Simulation summary

In experiments on Cu1 K1 S3 Zr1 (Cmcm), the optical gap is 1.4 eV (at an unstated temperature, by diffuse reflectance, on a powder). B3LYP predicts that Cu1 K1 S3 Zr1 [Cmcm] has a calculated Eg^dir of 1.927 eV. HSE06 gives Ba2 O6 Sn1 Ti1 [P4/mmm] (+3% uniaxial strain along [110]) a calculated Eg^dir of 3.248 eV. r²SCAN0 gives LiBSe2 [P3m1] (+3% biaxial strain in the (0001) plane, other dimensions held) a calculated Eg^dir of 1.425 eV. HSE06@PBE gives Ge1 O4 Zr1 [P21/m] (-1% uniaxial strain along [010]) a calculated Eg^dir of 5.747 eV. optB88-vdW gives SnZnO2 [P4mm] a calculated Eg^dir of 1.827 eV. In experiments on O2 Sn1 (P42/mnm), the band gap is 3.6 eV (bulk). PBEsol gives O2 Sn1 [P3221] a calculated Eg^dir of 1.905 eV. HSE06@PBE gives Li2TaSbO6 [R-3] a calculated Eg^dir of 5.046 eV. When PbTe (Fm-3m) is measured, the smallest direct gap is 0.32 eV (rocksalt, 300 K). GW (G₀W₀@PBE) predicts that rock-salt PbTe [Fm-3m] has a calculated Eg^dir of 1.127 eV. GW (G₀W₀@PBE) predicts that ordered Ga0.5Al0.5N [P3m1] (+3% uniaxial strain along [0001], other dimensions held) has a calculated Eg^dir of 3.902 eV. Experiment gives Mg0.5Zn0.5O (alloy, P63mc) a band gap of 4.5 eV (film). HSE06@PBE predicts that ordered Mg0.5Zn0.5O [P3m1] (-3.6% biaxial strain in the (0001) plane) has a calculated Eg^dir of 3.099 eV. r2SCAN gives ordered ZnSi0.25Ge0.75N2 [P1] (+2.4% uniaxial strain along [010]) a calculated Eg^dir of 2.363 eV. HSE06 gives ordered AlP0.25As0.75 [Cm] (on the lattice of Ga4PAs3) a calculated Eg^dir of 2.498 eV. HSE06@PBE gives Rb3NbO8 [I-42m] a calculated Eg^dir of 5.250 eV. PBEsol predicts that Ag1 O3 Ta1 [Pm-3m] (on the lattice of KTaO3) has a calculated Eg^dir of 2.122 eV. GW (G₀W₀@PBE) gives SnGeC6 [P-42m] a calculated Eg^dir of 1.563 eV. PBE predicts that ordered Sn0.5Ge0.5O [P4mm] has a calculated Eg^dir of 1.922 eV. Experiment gives W0.5Mo0.5SSe (alloy, P63/mmc) an optical gap of 1.74 eV (nanostructure, UV-Vis absorbance). PBE predicts that ordered W0.5Mo0.5SSe [P-6m2] (-1.2% biaxial strain in the (0001) plane) has a calculated Eg^dir of 1.292 eV. HSE03 predicts that In1 N3 Sc2 [Immm] has a calculated Eg^dir of 2.650 eV. PW91 gives MgCdSSe [P3m1] (-2.4% biaxial strain in the (10-10) plane, other dimensions held) a calculated Eg^dir of 1.435 eV. PBEsol predicts that Ba2 O9 Sr1 Ti3 [P4/mmm] (-4.5% uniaxial strain along [100], other dimensions held) has a calculated Eg^dir of 1.902 eV. HSE06@PBE gives SnSiO4 [Cmmm] (+0.5% uniaxial strain along [100]) a calculated Eg^dir of 3.619 eV. PBE predicts that As1 O4 Ta1 [Cmmm] (on the lattice of SbTaO4) has a calculated Eg^dir of 1.675 eV. HSE06 predicts that ordered InP0.5As0.5 [P3m1] has a calculated Eg^dir of 0.673 eV. PBEsol gives LuAgTa4O12 [P-1] a calculated Eg^dir of 2.522 eV.